Simulation summary

Compound & Space group & Case & Method & Remark & Formation energy per atom [eV/atom] & lab value \\
\hline
Ba3STeSe & P2/c & 2 + 2 superlattice & r²SCAN & - & -2.29 & - \\
CoRhIn4 & Pmmm & 1 + 1 superlattice & PBEsol & - & -0.17 & - \\
TiHfCa$_{2}$Sb$_{4}$ & P2/m & (1+1) SL & r2SCAN-L & doubtful: it includes the strain energy of another functional's geometry & -0.80 & - \\
HfPd & P4/nmm & - & PBEsol+SOC & doubtful: it includes the strain energy of another functional's geometry & -0.63 & HfPd (Cmcm): formation enthalpy -134.8 kJ/mol (high-temperature mixing calorimetry at 1400 K) \\